gamma''-Ni₃Nb / r²SCAN / formation energy -0.27 eV per atom; vs experiment: Ni3Nb (Pmmn): formation enthalpy = -127.2 kJ/mol (powder, calorimetry)
Bi₂PoTe₂ (P-3m1) / HSE / computed least direct gap 0.74 eV
Ni₂SiP₃ (P2₁), wavelength: 633, thickness: 10 / GGA-PBEsol / yellowness b* -2 / chroma C* 3 / share of sunlight that a flat surface absorbs 43 % / transmittance of daylight through a film 10 nm thick 12 % / width of the hyperbolic range of photon energy 0.00 eV / contrast of the reflectance between polarisations at 633 nm 3 points
Ti2TaMo4 (R-3m) / r²SCAN / share of sunlight that a flat surface absorbs 35 % / plasmonic quality −ε1/ε2 at 633 nm 0.14 / reflectance at 633 nm 62 % / transmittance of daylight through a film 10 nm thick 17 % / contrast of the reflectance between polarisations at 633 nm 7 points / ratio of the second-greatest to the greatest of the three principal plasma energies 0.89
HgRuBaGe (P4/nmm) / phonons alone in r²SCAN, at 300 K / mean free path of electrons at 300 K in r2SCAN 4.9 nm
AuLiAs₂I₈ (C2) / at 0 K, r²SCAN / largest clamped Pockels coefficient r 42.55 pm/V / largest clamped n³r 570.3 pm/V / clamped n³r over the permittivity along the field in the best direction 43.86 pm/V
AlLuF₆ (R-3) / r²SCAN / volume 14.2 Å³ per atom
Th2O2Te (I4/mmm) / GGA-PBEsol / formation energy -2.69 eV per atom
WSnO₄ (I4₁/a) / HSE / formation energy -1.77 eV per atom; vs experiment: WSnO4 (phase not stated): formation enthalpy = -1163 kJ/mol (298 K)
BiBr₃ (P2₁/c) / HSE / computed least direct gap 3.47 eV
LiBaAuBiAs (P4/nmm) / r²SCAN / resistivity at 300 K of a square wire 8 nm wide in r2SCAN 54.8 μΩ cm
LaO₂H (Pmn2₁) / optB86b-vdW / volume 13.1 Å³ per atom